Compound & Symmetry & measured & Functional & Result \\
\hline
orthorhombic AgBiOS & Pcca, orthorhombic & AgBiOS (tetragonal ZrSiCuAs type, P4/nmm): band gap = 1.5 eV (powder, diffuse reflectance UV-Vis) & HSE06 & calculated smallest valence-to-conduction band separation at the same k-point 2.41 eV; calculated band-gap energy (incl. SOC) 1.71 eV; calculated direct gap Eg,dir with spin-orbit coupling included 2.17 eV \\
Ge5SbTe7 & Cm & - & r2SCAN+rVV10 & bulk resistivity times mean free path along the axis where the product is largest 84.1 ×10⁻¹⁶ Ω m² \\
rhombohedral cesium thorium plutonium oxide (Cs₂ThPu₃O₁₂) & R-3, rhombohedral & - & r2SCAN+U & formation energy from the elements -2.78 eV per atom \\
orthorhombic Mg-Mn-Rh compound MgMn₃Rh₄ & Pmmm, orthorhombic & - & r²SCAN & C11 253 GPa; C12 130 GPa; C13 122 GPa; C22 281 GPa; C23 79.4 GPa; C33 276 GPa \\
tetragonal radium magnesium ruthenium hydride (RaMg₂RuH₈) & P4₂/mmc, tetragonal & - & r²SCAN & formation energy from the elements -0.49 eV per atom \\
monoclinic Cr-Mn-Ga compound CrMn₆Ga₃ & P2₁/m, monoclinic & - & r²SCAN & μ0M 0.90 T; DOS spin polarization at EF -5 % \\
orthorhombic Y-Pd-Zn compound Y₂PdZn₃ & Pmm2, orthorhombic & - & r²SCAN & formation energy from the elements -0.58 eV per atom \\
Zr4Rh & Cc & - & r²SCAN & Bader partial charge averaged over Zr sites 0.54 e; Bader partial charge averaged over Rh sites -2.17 e \\
monoclinic Na₃CmI₆ & C2, monoclinic & - & HSE06 & calculated smallest valence-to-conduction band separation at the same k-point 4.23 eV; calculated band-gap energy (incl. SOC) 3.59 eV \\
orthorhombic BaGdAgSeS₂ & Cmcm, orthorhombic & - & r2SCAN+rVV10 & electron band mass 0.91 m_e \\
hexagonal Sr-Mg-Ag compound SrMg₂Ag₃ & P6/mmm, hexagonal & - & r²SCAN & absorptive part of the interband relative permittivity at 0.5 eV 45; absorptive part of the interband relative permittivity at 0.75 eV 57; absorptive part of the interband relative permittivity at 1 eV 35; absorptive part of the interband relative permittivity at 1.25 eV 15; absorptive part of the interband relative permittivity at 1.5 eV 10; absorptive part of the interband relative permittivity at 2 eV 3.6 \\
tetragonal Fe-Co-Ga compound FeCo₄Ga₅ & P4/mmm, tetragonal & - & r²SCAN & total magnetic moment per atom 0.00 μB/atom \\
monoclinic Cs₂Ga₃(As₃O₁₀)(AsO₄)₂ & C2/c, monoclinic & - & r²SCAN & closest As–O contact distance 1.65 Å; closest Ga–O contact distance 1.88 Å; closest Cs–O contact distance 2.98 Å \\
trigonal AcCuAsH & P3m1, trigonal & - & r²SCAN & arsenic 4s band centre (filled states only, valence band top at zero) -10.78 eV; number of 4p electrons per arsenic atom in filled states 3.9; arsenic 4p band centre (filled states only, valence band top at zero) -2.74 eV; number of 1s electrons per hydrogen atom in filled states 1.1; hydrogen 1s band centre (filled states only, valence band top at zero) -4.76 eV \\
triclinic TaTe₂Cl₆ & P-1, triclinic & - & r2SCAN+rVV10 & closest Ta–Cl contact distance 2.32 Å; minimum Te–Te interatomic distance 2.70 Å \\
orthorhombic rubidium sodium indium oxide (Rb₂NaInO₃) & Cmme, orthorhombic & - & r²SCAN & ΔE(VB1–VB2) 0.03 eV \\